Crystal  Space group  Case  Method  Remark  Volume [Å³/atom]  experiment
Mg₃S₂Se  P4̄m2  -  r²SCAN  -  23.7  -
Mo₁₀CuAgAl₄  I4̄2m  -  r²SCAN  -  15.3  -
Sn₅Ge₁₀Pb  P3m1  -  r²SCAN  -  27.7  -
Mo2WCo3AlGe2  Pm  -  SevenNet-0 (machine-learned potential)  doubtful: it relaxed to a cell whose proportions differ from the given one's by over 8%  13.5  -
C₈H₆I₄  P1̄  at p = 4.5 GPa  HSE06+D3(BJ)  -  13.4  -
NbW5Mo  Fmm2  +1% biaxial strain in the (010) plane  GGA-PBEsol  -  16.0  -
ZrTiSnS₆  R3  -  HSE06+D3  -  22.2  -
C₈H₂₀AsLiO₄  C2/c  at p = 3 GPa  SevenNet-l3i5+D3(BJ) (machine-learned potential)  -  7.1  -
TiCu₃Al₈  C222  at p = 12 GPa  GGA-PBEsol  -  14.1  -
Ag12NiIn3  P4/mmm  -1.2% uniaxial strain along [001]  GGA-PBEsol  -  17.0  -
Ta₅Nb₃Mn₄In₄  I4mm  at p = 7.5 GPa  GGA-PBEsol  -  15.9  -
Cu4AlInS6  Cm  -  CHGNet 0.3.0 (machine-learned potential)  -  19.3  -
Au₂CdGeS₄  Pmn2₁  -1.6% biaxial strain parallel to (100)  PET-OMat-S (machine-learned potential)  -  24.5  -
BaRuO₃  P2₁/m  -  rSCAN  -  13.9  BaRuO3 (R-3m): volume 13.78 Å³/atom (diffraction)
Cu₂CdSnSe₄  Ama2  -  PET-OMAD-S (machine-learned potential)  -  24.0  Cu2CdSnSe4 (I-42m): volume 24.26 Å³/atom (diffraction)
C₁₄H₁₆Cl₂N₂O₆  P1̄  at p = 1 GPa  r2SCAN+rVV10  -  8.7  C14H16Cl2N2O6 (P-1) at ambient pressure: volume 9.91 Å³/atom (180 K, diffraction)
TaW₄Cr₄  I4/mmm  -  GGA-PBEsol  -  14.0  -
HfMnCoRh  F4̄3m  under uniaxial strain of +1% in the [001] direction  GGA-PBEsol  -  14.4  -
LaAgInGa₂  Imm2  -  r²SCAN  -  22.2  -
Cd₂Hg₃ZnS₆  Cm  -  GGA-PBEsol  -  24.1  -
OsO₄  I4̄2m  at p = 2 GPa  rev-vdW-DF2  -  14.3  OsO4 (C2) at ambient pressure: volume 16.43 Å³/atom (diffraction)
MoCo₄Al₅  P4/mmm  -3% biaxial strain parallel to (100)  r²SCAN  -  11.7  -
SnSi4O9  C2  -  r2SCAN+rVV10  -  11.0  -
ErIrSi₃  I4mm  -  SevenNet-l3i5 (machine-learned potential)  -  17.1  -
SrMnTeO₆  P312  -  SevenNet-l3i5 (machine-learned potential)  -  14.0  -
ZnYAlSeTe₃  P1  -  GGA-PBEsol  -  29.9  -
V2Rh2GaAl  P-6m2  -  optPBE-vdW  -  14.0  -
PtCu₅Al₄  P3m1  -2.4% biaxial strain parallel to (0001)  EAM (force field)  -  13.6  -
HfTa4C3N  Cm  +0.5% uniaxial strain along [100]  r²SCAN  -  12.3  -
SbPOCl₈  Pnma  at p = 0.5 GPa  HSE06+D3(BJ)  -  24.9  SbPOCl8 (Pnma) at ambient pressure: volume 26.86 Å³/atom (diffraction)
Mg₃RuPd₂InPb₂  Amm2  -  r²SCAN  -  19.4  -
V3Fe4  I4/mmm  -2% biaxial strain in the (001) plane  GGA-PBEsol  doubtful  11.3  -